First-principles data

ferroelectric lithium niobate (R3c), R3c starting geometry by WC -> theoretical direct gap E$_g$,dir 3.521 eV [observed: smallest direct gap 3.8 eV (single crystal, optical absorption)]
InGaN$_2$ (Cm) by RPBE -> theoretical direct gap E$_g$,dir 0.419 eV [observed: In0.5Ga0.5N (alloy, wurtzite, P63mc): band gap 1.75 eV (film, 295 K, optical absorption)]